When BiSrS2F (P4/nmm, No. 129) is calculated with rev-vdW-DF2, the magnetic moment per atom is 0.00 Bohr magnetons per atom. We ran r2SCAN+rVV10 on Bi2Sn3Ga2 (Pnnm, No. 58) and found that its magnetic moment per atom is 0.00 Bohr magnetons per atom. When GaCsS2-mC16 (C2/c, No. 15) is calculated with r2SCAN+rVV10, the magnetic moment per atom is 0.00 Bohr magnetons per atom. We ran r2SCAN+rVV10 on GaIn3Sb4 (P-43m, No. 215) and found that its magnetic moment per atom is 0.00 Bohr magnetons per atom. When CuPtHf2 (Fm-3m, No. 225) is calculated with r2SCAN, the magnetic moment per atom is 0.00 Bohr magnetons per atom. When Ba3CeSe7 (Imm2) is calculated with r2SCAN+rVV10, the magnetic moment per atom is 0.00 Bohr magnetons per atom. We ran r2SCAN+rVV10 on HoSe2 (P4/nmm, No. 129) (remark: 4f moments left out) and found that its magnetic moment per atom is 0.00 Bohr magnetons per atom. We ran r2SCAN+rVV10 on In2BiSe (P21/c) and found that its magnetic moment per atom is 0.00 Bohr magnetons per atom. We ran HSE06 on cubic lead scandium tantalum oxide (Fm-3m, No. 225) and found that its magnetic moment per atom is 0.00 Bohr magnetons per atom. We ran r2SCAN on Ga3Co2 (P-3m1, No. 164) (remark: the magnetic order is undecided) and found that its magnetic moment per atom is 0.26 Bohr magnetons per atom. When Pd3Se4 (R-3m, No. 166) is calculated with optB86b-vdW, the magnetic moment per atom is 0.00 Bohr magnetons per atom. We ran r2SCAN+rVV10 on HfCu3Te4 (P-43m, No. 215) and found that its magnetic moment per atom is 0.00 Bohr magnetons per atom. We ran r2SCAN+U on UGdLiF8 (I-4, No. 82) (remark: the magnetic order is undecided) and found that its magnetic moment per atom is 0.45 Bohr magnetons per atom. We ran r2SCAN on Co6YP4 (P-6m2, No. 187) and found that its magnetic moment per atom is 0.00 Bohr magnetons per atom. When FeBaF4 (Cmc21, No. 36) is calculated with HSE06, the magnetic moment per atom is 0.00 Bohr magnetons per atom. We ran HSEsol on Ca5Te4S (I-4m2, No. 119) and found that its magnetic moment per atom is 0.00 Bohr magnetons per atom. Experiment gives FeGe (cubic B20, P213) a saturation moment per atom of 0.5 μB. When monoclinic iron monogermanide is calculated with r2SCAN, the magnetic moment per atom is 1.14 Bohr magnetons per atom. We ran r2SCAN+rVV10 on In2Zn5Te8 (C2, No. 5) and found that its magnetic moment per atom is 0.00 Bohr magnetons per atom. When Al2Pd5Gd (I4/mmm, No. 139) is calculated with r2SCAN (remark: the magnetic order is undecided), the magnetic moment per atom is 0.00 Bohr magnetons per atom. When Ag4Hf3 (I4/mmm, No. 139) is calculated with r2SCAN (remark: the magnetic order is undecided), the magnetic moment per atom is 0.00 Bohr magnetons per atom. We ran PBEsol on Li5Ag (C2/m) and found that its magnetic moment per atom is 0.00 Bohr magnetons per atom. When Hf3C2S (P63/mmc, No. 194) is calculated with r2SCAN, the magnetic moment per atom is 0.00 Bohr magnetons per atom. When Ag3Pd6Ge (P21/m, No. 11) is calculated with r2SCAN, the magnetic moment per atom is 0.00 Bohr magnetons per atom. We ran r2SCAN on Bi2Y3Se (P-3m1, No. 164) and found that its magnetic moment per atom is 0.00 Bohr magnetons per atom. We ran r2SCAN on Mn2Cd3Te5 (I-4m2, No. 119) and found that its magnetic moment per atom is 0.00 Bohr magnetons per atom. We ran r2SCAN on Cs2ZrO3 (caesium zirconate) (Cmcm, No. 63) and found that its magnetic moment per atom is 0.00 Bohr magnetons per atom. When Ni2CoP2O8 (P21, No. 4) is calculated with r2SCAN+U, the magnetic moment per atom is 0.00 Bohr magnetons per atom. We ran PBEsol on CaRh2 (Fd-3m) and found that its magnetic moment per atom is 0.00 Bohr magnetons per atom. We ran PBEsol on InCu4Ca (F-43m, No. 216) and found that its magnetic moment per atom is 0.00 Bohr magnetons per atom. When chalcopyrite copper indium ditelluride is calculated with HSE06, the magnetic moment per atom is 0.00 Bohr magnetons per atom. When Co2YB2 (I4/mmm, No. 139) is calculated with r2SCAN, the magnetic moment per atom is 0.00 Bohr magnetons per atom. When CsAlF4 (caesium tetrafluoroaluminate) (P-62m, No. 189) is calculated with r2SCAN+rVV10, the magnetic moment per atom is 0.00 Bohr magnetons per atom.